We ran rev-vdW-DF2 on TaNbMo3 in Cm and found that its computed energy gap is 0.00 eV.
We ran optB88-vdW on SrAl2HfO6 in P4/mmm (remark: doubtful: it includes the strain energy of another functional's geometry) and found that its formation energy per atom is -3.30 eV atom⁻¹.
When CuAu-ordered GaAlN2 is calculated with PET-OMat-S+D3(BJ) (machine-learned potential), the atomic volume is 11.0 Å³/atom.
We ran DFT (PBE) on willemite-II trisilicon tetranitride (under biaxial strain of +0.5% in the (111) plane) and found that its atomic volume is 9.8 Å³/atom. Experimentally, unstrained Si3N4 (P63/m) has a volume of 10.39 Å³/atom (200 K, diffraction).
We ran mBJ on KBaTiNbO6 in F-43m (remark: doubtful) and found that its directional harmonic mean hole mass ⟨1/m_h*⟩⁻¹ is 1.618 m_0.
When PbCdTe2 in I4/mcm is calculated with DFT (r2SCAN), the directional harmonic mean hole mass ⟨1/m_h*⟩⁻¹ is 1.101 m_0.
When cobalt monoaluminide in P213 is calculated with SevenNet-0 (machine-learned potential), the arithmetic mean of the Voigt and Reuss shear moduli is 45.12 GPa, the E_Hill is 123.1 GPa, the elastic stiffness c11 is 215.6 GPa, the elastic stiffness c12 is 117.8 GPa and the elastic stiffness c44 is 42.78 GPa. Experiment gives CoAl (B2, Pm-3m) a Young's modulus of 294 GPa.
When magnesite (MgCO3) in R-3c (+3% biaxial strain in the (0001) plane, other dimensions held) is calculated with PET-MAD-S 1.6 (machine-learned potential), the lowest zone-centre optic mode frequency (negative when imaginary) is 190.9 cm⁻¹.
We ran DFT (PBE) on Ga5N2P2As in R3m (uniaxially strained by +2% along [0001]) and found that its a-axis length is 3.654 Å, its unit-cell parameter c is 46.33 Å, its theoretical density is 4.774 g/cc, its mean NN distance is 2.160 Å, its minimum distance from Ga to its nearest neighbors is 1.964 Å and its d_max from Ga to its first coordination shell is 2.507 Å.
We ran DFT (r2SCAN) on Ce2YScO6 in P3m1 and found that its max. atomic spin moment m_s is 0.954 μB.
When CsCl-type rhodium aluminide is calculated with DFT (PBE), the elastic stiffness c44 is 109.2 GPa, the direction-averaged ω_p is 4.859 eV, the orientationally averaged ρλ figure of merit is 17.03 10⁻¹⁶ Ω m², the Poisson's ratio (Hill) is 0.298, the longitudinal wave velocity of the polycrystalline aggregate is 6.318 km/s and the transverse acoustic velocity v_T in polycrystalline form is 3.386 km/s.
When IrPt2NiSi4 in Pm (+3% biaxial strain in the (100) plane, other dimensions held) is calculated with DFT (PBEsol), the computed energy gap is 0.00 eV.
We ran MACE-MPA-0 (machine-learned potential) on LaPb2TaO6 in C2/m (remark: without LO-TO splitting) and found that its maximum zone-center phonon frequency (no LO-TO splitting) is 714 cm⁻¹.
When antiperovskite Co3SnC in Pm-3m (magnetic ordering: ferromagnetic) is calculated with DFT (PBEsol), the atomic volume is 11.0 Å³/atom.
When trigonal tellurium in P3121 is calculated with PBE+D3(BJ), the a-axis length is 4.312 Å, the unit-cell parameter c is 5.973 Å, the theoretical density is 6.609 g/cc, the mean NN distance is 2.915 Å, the minimum distance from Te to its nearest neighbors is 2.915 Å and the d_max from Te to its first coordination shell is 2.915 Å. As measured, Te (P3121) has a = 4.46 Å (trigonal) and a density of 6.24 g/cm³ (hexagonal (trigonal symmetry), 298 K).
When shandite (Ni3Pb2S2) is calculated with optB88-vdW, the atomic volume is 18.2 Å³/atom. In the lab, it shows a volume of 17.51 Å³/atom (diffraction).
We ran HSE06@PBE on CsRb3Se6 in Cm (under biaxial strain of -1.5% in the (001) plane) and found that its computed minimum direct band gap is 1.487 eV.
We ran rev-vdW-DF2 on MgSnSe2 in P4mm and found that its theoretical density is 4.573 g/cc, its mean NN distance is 2.686 Å, its a-axis length is 5.154 Å, its unit-cell parameter c is 4.114 Å and its average distance from the Se site to its 4 nearest neighbors is 2.770 Å.
When GaB2As2Sb in P3m1 is calculated with DFT (r2SCAN) (remark: without LO-TO splitting), the maximum zone-center phonon frequency (no LO-TO splitting) is 635 cm⁻¹.
We ran DFT (PBEsol) on Ga5PAs3Sb in R3m and found that its atomic volume is 23.3 Å³/atom.
When InGaPSb in R3m (under biaxial strain of -1% in the (0001) plane) is calculated with PET-OMAD-S (machine-learned potential), the atomic volume is 26.5 Å³/atom.
We ran PW91 on zinc-blende aluminum monophosphide in F-43m (sheared by +2.25% between the [110] and [001] axes) and found that its directional harmonic mean hole mass ⟨1/m_h*⟩⁻¹ is 0.366 m_0, its elastic strain energy is 2.017 meV per atom and its shear stress component is 1.377 GPa.
When 1T-hafnium(IV) sulfide (under biaxial strain of +1.5% in the (0001) plane) is calculated with GW (G0W0@PBE), the computed energy gap is 1.93 eV. Experiment gives unstrained HfS2 (P-3m1) a band gap of 1.96 eV (indirect).
When wurtzite ZnO in P63mc (+2% uniaxial strain along [1-100]) is calculated with DFT-LDA, the mean transverse normal strain is -0.753 %.
We ran rev-vdW-DF2 on ReAg2Cl6 in R-3 (-1.6% biaxial strain in the (0001) plane) and found that its ε_⊥ (normal to the (0001) plane) is 1.587 %.
We ran DFT (PBEsol) on IrCuAl6 in P-6m2 and found that its near-Fermi-level density of states (DOS, window half-width ≈ 0.2 eV) is 0.333 states/eV per atom.
We ran DFT (PBEsol) on NbMoN2 in R-3m and found that its near-Fermi-level density of states (DOS, window half-width ≈ 0.2 eV) is 0.642 states/eV per atom and its average v_F is 5.544 10⁵ m/s.
We ran DFT (PBE) on Cd3In2SiO8 in Cm (under biaxial strain of -1% in the (100) plane) and found that its m_e* is 0.17 m_0.
We ran DFT (PBEsol) on Mn2Se3 in R-3c (constrained to the Mn2S3 lattice) and found that its near-Fermi-level density of states (DOS, window half-width ≈ 0.2 eV) is 0.691 states/eV per atom and its max. atomic spin moment m_s is 1.335 μB.
When Li3Cu in Pm-3m (on the lattice of Au3Cu) is calculated with WC, the near-Fermi-level density of states (DOS, window half-width ≈ 0.2 eV) is 0.379 states/eV per atom and the average v_F is 6.396 10⁵ m/s.
When BaSrFeBiO6 in F-43m (under biaxial strain of +3.6% in the (001) plane) is calculated with DFT-LDA (remark: not the ground state; doubtful), the near-Fermi-level density of states (DOS, window half-width ≈ 0.2 eV) is 0.068 states/eV per atom and the spin polarization near the Fermi level is -51.36 %.
We ran PET-MAD-S 1.6 (machine-learned potential) on half-Heusler yttrium palladium bismuthide in F-43m and found that its lowest zone-centre optic mode frequency (negative when imaginary) is 126.8 cm⁻¹.